r²SCAN+D3(BJ) predicts that Cu substituting for Ge in GeS2 (space group P42/nmc) (1 in 8) has a lattice constant a of 3.444 Å, a lattice constant c of 10.98 Å, a mean distance from the doped site to its 4 nearest neighbours of 2.214 Å and a change in volume per atom of -1.540 %.
optB86b-vdW gives Cd substituting for Pd (next to 6 Al and 7 Pd) in Pd5Al3 (space group Pbam) (5% Cd) a density of states within about 0.4 eV of the Fermi level of 0.349 states/eV per atom.
HSE06 hybrid DFT predicts that the (100) surface of IrIn3 (space group Pnma) (3.7 Å film) has a density of states within about 0.4 eV of the Fermi level of 0.382 states/eV per atom.
DFT (PBEsol) gives the (010) surface plane of Nb$_3$TaC$_2$ (space group Pmn2$_1$) (t$_{film}$ = 10.9 Å) a theoretical band gap of 0.00 eV.
r2SCAN meta-GGA predicts that the (001) surface plane of NiMoB$_2$ (space group Pnma) (t$_{film}$ = 4.5 Å) has a mean distance to the nearest neighbour of 2.002 Å, a distance between the film's outermost nuclei of 3.468 Å and a shortest distance between two atoms of 1.833 Å.
HSE06 hybrid DFT gives the (010) surface plane of FeMnS$_3$ (space group P2$_1$/m) (t$_{film}$ = 8.1 Å) a net moment of 1.08 μB per atom.
DFT-LDA gives GaCuPdHf (space group F$\bar{4}$3m) a density of states within about 0.4 eV of the Fermi level of 0.381 states/eV per atom.
DFT-LDA gives a substitutional gold impurity at the silicon site in Ta$_2$Si (space group I4/mcm) (substitution level 1/8) (remark: doubtful: it includes the strain energy of another functional's geometry) a substitution energy of 1.96 eV.
HSEsol predicts that the (001) surface plane of Tl$_2$BeGeTe$_4$ (space group I$\bar{4}$2m) (t$_{film}$ = 13.1 Å) has an ionization potential of 5.12 eV.
r²SCAN+SOC predicts that the (0001) surface plane of Mo$_3$V$_4$ (space group R$\bar{3}$m) (t$_{film}$ = 18.6 Å) has a surface energy of 3.15 J/m².
r2SCAN meta-GGA gives the (0001) surface plane of SnMn$_3$ (space group P6$_3$/mmc) (t$_{film}$ = 4.2 Å) a density of states within about 0.2 eV of the Fermi level of 0.843 states/eV per atom, a spin polarisation near the Fermi level of -52.68 % and a largest spin moment on one atom of 3.457 μB.
HSE06 hybrid DFT gives neutral selenium on the silver site in VAg$_3$Se$_4$ (space group P$\bar{4}$3m) (periodic cell with 32 atoms) a theoretical widest gap near the Fermi level of 0.780 eV, a theoretical gap between filled and empty levels of 0.780 eV, a net spin moment of the cell of 1 μB and a largest spin moment on one atom of 0.978 μB.
DFT (PBEsol) predicts that the (0001) surface plane of ZrSc$_3$ (space group P6$_3$/mmc) (t$_{film}$ = 7.6 Å) has a density of states within about 0.2 eV of the Fermi level of 1.777 states/eV per atom.
r2SCAN meta-GGA predicts that Hf2AlGe4 (space group P-4m2) has a density of states within about 0.4 eV of the Fermi level of 0.257 states/eV per atom.
AM05 predicts that Cs2K4I5Br (space group Amm2) (remark: doubtful: it includes the strain energy of another functional's geometry) has an energy of mixing from CsK2Br3 and CsK2I3 in the I4/mmm structure of 7.539 meV/atom.
SevenNet-l3i5 (machine-learned potential) gives Zn$_3$AuPt$_4$ (space group Fmmm) a volume of 15.2 Å³ per atom.
DFT (PBEsol) gives the (10$\bar{1}$0) surface plane of ZnTi$_2$N MAX phase (t$_{film}$ = 12.9 Å) a surface energy of 2.42 J/m².
PET-OMat-S (machine-learned potential) gives neutral chlorine on the osmium site in TlOsCl$_6$ (space group R$\bar{3}$m) (32-atom supercell, elemental reference states) (remark: doubtful: it relaxed to a cell whose proportions differ from the given one's by over 8%) a defect formation energy of 5.51 eV.
r2SCAN meta-GGA predicts that W$_2$VSi$_6$ (space group C222) has a lattice constant a of 4.579 Å, a lattice constant b of 7.961 Å, a lattice constant c of 6.456 Å, a density of 8.285 g/cm³, a mean distance to the nearest neighbour of 2.499 Å and a shortest distance between two atoms of 2.485 Å.
DFT (PBEsol) gives the (010) surface plane of In$_3$Au$_6$Sb$_2$ (space group P2$_1$/c) (t$_{film}$ = 11.3 Å) a surface energy of 0.59 J/m².
As measured, bulk SnS1.6Se0.4 (alloy, P-3m1) has a band gap of 1.9 eV (300 K, piezoreflectance). HSE06+D3(BJ) predicts that a sheet of Sn5S8Se2 (space group C2/m) (1 layer) has a theoretical band gap of 1.77 eV.
DFT (PBEsol) gives a neutral cobalt-site vacancy (site 3 of 3) in AlCo$_6$Ge (space group P4/mmm) (32-atom supercell, elemental reference states) a defect formation energy of 0.57 eV.
r²SCAN+SOC gives BiBa$_4$I$_5$ (space group Immm) a mean electron mass of 0.43 electron masses.
optB88-vdW predicts that a substitutional lanthanum impurity at the barium site in Al$_4$Ga$_3$Ba (space group P4/mmm) (substitution level 1/4) (remark: doubtful: it includes the strain energy of another functional's geometry) has a substitution energy of 0.31 eV.
HSE06 hybrid DFT gives GaNiCo$_2$Y$_4$ (space group Pmm2) (remark: doubtful: it includes the strain energy of another functional's geometry) an energy of formation of -0.15 eV per atom.
vdW-DF-cx gives a substitutional phosphorus impurity at the carbon site in Hf$_4$C$_2$AsTe (space group P$\bar{6}$m2) (substitution level 1/8) a density of states within about 0.4 eV of the Fermi level of 0.289 states/eV per atom.
HSE06 hybrid DFT predicts that a substitutional aluminum impurity at the gallium site (site 4 of 4) in Ga$_2$PAs (space group Pmc2$_1$) (dopant: Al, 6.25%) has a lattice constant a of 3.942 Å, a lattice constant b of 7.888 Å, a lattice constant c of 11.13 Å, a mean distance from the doped site to its 4 nearest neighbours of 2.410 Å and a change in volume per atom of 0.033 %.
r2SCAN meta-GGA gives the (100) surface plane of Sc$_2$SbSe (space group Pnma) (t$_{film}$ = 6.8 Å) a mean distance to the nearest neighbour of 2.661 Å, a distance between the film's outermost nuclei of 5.811 Å and a shortest distance between two atoms of 2.498 Å.
HISS gives Sc$_5$GeS$_5$ (space group C2/m) a theoretical band gap of 0.00 eV.
r2SCAN meta-GGA gives the (110) surface plane of Ir$_5$Mo$_4$V (space group P4/mmm) (t$_{film}$ = 5.8 Å) a mean distance to the nearest neighbour of 2.659 Å, a distance between the film's outermost nuclei of 3.817 Å and a shortest distance between two atoms of 2.579 Å.
HSE06 hybrid DFT predicts that a substitutional tungsten impurity at the yttrium site in Y$_2$Si$_2$O$_7$ (space group P2$_1$/m) (substitution level 1/8) has a substitution energy of 8.05 eV.
DFT (PBEsol) predicts that the (001) surface plane of MnTiSb (space group Pnma) (t$_{film}$ = 11.7 Å) has a net moment of 0.81 μB per atom.